Calculated properties

Compound; Symmetry; Functional; Result; measured
Ga(NO₂)(NO₃)₄; I4̄, tetragonal; a learned potential, harmonic, on a structure that the potential relaxed and DFT didn't; "lowest optical phonon at Γ (negative if imaginary) by a learned potential -5 cm⁻¹; highest phonon at Γ without the LO shift by a learned potential 2444 cm⁻¹; lowest phonon among the waves that double the cell (negative if imaginary) by a learned potential -17 cm⁻¹; most imaginary phonon (negative, or 0 if there is none) by a learned potential -18 cm⁻¹; top of the phonon spectrum by a learned potential 2452 cm⁻¹"; -
La₄Ir₂I₃; P3̄m1, trigonal; a learned potential, harmonic, on a structure that the potential relaxed and DFT didn't; "lowest optical phonon at Γ (negative if imaginary) by a learned potential 18 cm⁻¹; highest phonon at Γ without the LO shift by a learned potential 173 cm⁻¹; lowest phonon among the waves that double the cell (negative if imaginary) by a learned potential 8 cm⁻¹; most imaginary phonon (negative, or 0 if there is none) by a learned potential 0 cm⁻¹; top of the phonon spectrum by a learned potential 173 cm⁻¹; mean phonon frequency by a learned potential 89 cm⁻¹"; -
CaY2O4; Pnma; a learned potential, harmonic, on a structure that the potential relaxed and DFT didn't; "lowest optical phonon at Γ (negative if imaginary) by a learned potential 62 cm⁻¹; highest phonon at Γ without the LO shift by a learned potential 664 cm⁻¹; lowest phonon among the waves that double the cell (negative if imaginary) by a learned potential 48 cm⁻¹; most imaginary phonon (negative, or 0 if there is none) by a learned potential 0 cm⁻¹; top of the phonon spectrum by a learned potential 696 cm⁻¹; mean phonon frequency by a learned potential 307 cm⁻¹"; -
orthorhombic neodymium orthoferrite; -; a learned potential, harmonic, on a structure that the potential relaxed and DFT didn't; "lowest optical phonon at Γ (negative if imaginary) by a learned potential 88 cm⁻¹; highest phonon at Γ without the LO shift by a learned potential 698 cm⁻¹; lowest phonon among the waves that double the cell (negative if imaginary) by a learned potential 64 cm⁻¹; most imaginary phonon (negative, or 0 if there is none) by a learned potential 0 cm⁻¹; top of the phonon spectrum by a learned potential 698 cm⁻¹; mean phonon frequency by a learned potential 320 cm⁻¹"; highest zone-centre phonon 647.5 cm⁻¹ (single crystal, 300 K, polarized Raman)